- Sb4O7 (space group P-1, no. 2): DD-r2SCANH computed smallest direct gap 4.502 eV
- MgBiSbF12 (space group P1, no. 1): HSE12 computed band gap 5.58 eV
- Mo5Ru3 (space group Cmmm): SCAN+rVV10 density of states within about 0.2 eV of the Fermi level 0.961 states/eV per atom
- lithium silver lead iodide (LiAgPb2I6) (space group R3, no. 146): r2SCAN+SOC volume 38.2 Å³ per atom
- HgGaAlTeS2Se (space group P1, no. 1): r2SCAN density 5.148 g/cm³, mean distance to the nearest neighbour 2.388 Å, lattice constant a 5.761 Å, lattice constant b 5.949 Å, lattice constant c 6.605 Å, mean distance from S to its 3 nearest neighbours 2.404 Å
- CuGaSeTe (space group I212121), +0.8% biaxial strain in the (100) plane: PBEsol volume 24.2 Å³ per atom
- potassium germyl (space group R3m, no. 160): DD-r2SCANH computed band gap 3.11 eV
- intermetallic MgGa (space group R-3m, no. 166): vdW-DF3-opt2 volume 19.3 Å³ per atom [lab value: MgGa (I41/a): volume 19.16 Å³/atom (diffraction)]